Q: What does MACE-MPA-0 (machine-learned potential) give for copper gallium disulfide (space group P63/mmc) (remark: without LO-TO splitting)?
A: The top zone-centre optical mode is 463 cm-1.
As measured, CuGaS2 (chalcopyrite, I-42d) has a highest zone-centre phonon of 372 cm⁻¹ (Raman spectroscopy).

Q: What does GGA-PBE give for CsBe2BO3F2 (space group R32) (remark: without LO-TO splitting)?
A: The top zone-centre optical mode is 1260 cm-1.

Task: estimate the PET-OMat-S (machine-learned potential) result for Ga2AlN2Sb (space group P3m1) (remark: without LO-TO splitting).
Answer: top zone-centre optical mode 629 cm-1

Task: estimate the GGA-PBE result for Ca4AlBi (space group P4mm) (remark: without LO-TO splitting).
Answer: top zone-centre optical mode 211 cm-1

Q: What does GGA-PBE give for Ge11C (space group P3m1) (remark: without LO-TO splitting)?
A: The top zone-centre optical mode is 584 cm-1.

Task: estimate the GGA-PBEsol result for YScAlN3 (space group P3m1) (remark: without LO-TO splitting).
Answer: top zone-centre optical mode 680 cm-1

Task: estimate the DFT-LDA result for Ge7Si (space group P3m1) (uniaxial strain ε = -2.25% along [11-20]) (remark: doubtful: differences from other cells or methods may come from unequal k-meshes, smearings or other settings; without LO-TO splitting).
Answer: top zone-centre optical mode 402 cm-1

Q: What does PET-OMat-S (machine-learned potential) give for a two-dimensional structure of Ge2SSe (biaxial strain ε_∥ = +0.5%) (remark: doubtful: it relaxed to a cell whose proportions differ from the given one's by over 8%; without LO-TO splitting)?
A: The top zone-centre optical mode is 302 cm-1.

Task: estimate the GGA-PBE result for Sc2InAlN4 (space group P2/m) (remark: without LO-TO splitting).
Answer: top zone-centre optical mode 661 cm-1

Q: What does GGA-PBEsol give for a sheet of CaH2O2 (remark: without LO-TO splitting)?
A: The top zone-centre optical mode is 3787 cm-1.

Task: estimate the SevenNet-l3i5+D3(BJ) (machine-learned potential) result for stannite silver zinc tin sulfide (+5.4% [110]/[001] shear strain) (remark: without LO-TO splitting).
Answer: top zone-centre optical mode 324 cm-1

Task: estimate the GGA-PBE result for InGaTe2 (space group I4/mcm) (remark: without LO-TO splitting).
Answer: top zone-centre optical mode 225 cm-1

Q: What does EAM (force field) give for CoCuAl2 (space group P3m1) (remark: doubtful: it relaxed to a cell whose proportions differ from the given one's by over 8%; without LO-TO splitting)?
A: The top zone-centre optical mode is 310 cm-1.

Q: What does MEAM (force field) give for Mn2Fe3Ni3 (space group Pmm2) (remark: without LO-TO splitting)?
A: The top zone-centre optical mode is 268 cm-1.

Task: estimate the PBE+D4 result for NaCaIn3P4 (space group P-43m) (remark: doubtful; without LO-TO splitting).
Answer: top zone-centre optical mode 374 cm-1

Task: estimate the DFT-LDA result for tetragonal tungsten disilicide (remark: without LO-TO splitting).
Answer: top zone-centre optical mode 459 cm-1
Experimentally, WSi2 (I4/mmm) has a highest zone-centre phonon of 450 cm⁻¹ (film, Raman scattering).

Q: What does GGA-PBE give for Zr3InN4 (space group Pm-3m) (remark: without LO-TO splitting)?
A: The top zone-centre optical mode is 438 cm-1.

Task: estimate the PET-MAD-S 1.6 (machine-learned potential) result for PbGe (space group P-3m1) (remark: without LO-TO splitting).
Answer: top zone-centre optical mode 272 cm-1

Q: What does DFT-LDA give for Ge3Si (space group P3m1) (remark: without LO-TO splitting)?
A: The top zone-centre optical mode is 404 cm-1.

Q: What does r²SCAN give for ScAlN2 (space group P3m1) (keeping the GaAlN2 lattice) (remark: without LO-TO splitting)?
A: The top zone-centre optical mode is 801 cm-1.

Q: What does SevenNet-0 (machine-learned potential) give for Sr2PdHgO4 (space group P4/mmm) (remark: without LO-TO splitting)?
A: The top zone-centre optical mode is 645 cm-1.

Task: estimate the r²SCAN+rVV10 result for RuSi2 (space group Fm-3m) (remark: without LO-TO splitting).
Answer: top zone-centre optical mode 272 cm-1

Task: estimate the GFN1-xTB (tight binding) result for PdNi3Si4 (space group Pm) (remark: doubtful: it relaxed to a cell whose proportions differ from the given one's by over 8%; without LO-TO splitting).
Answer: top zone-centre optical mode 322 cm-1

Q: What does PET-OMat-S (machine-learned potential) give for a two-dimensional structure of GeSnS2Se2 (remark: without LO-TO splitting)?
A: The top zone-centre optical mode is 336 cm-1.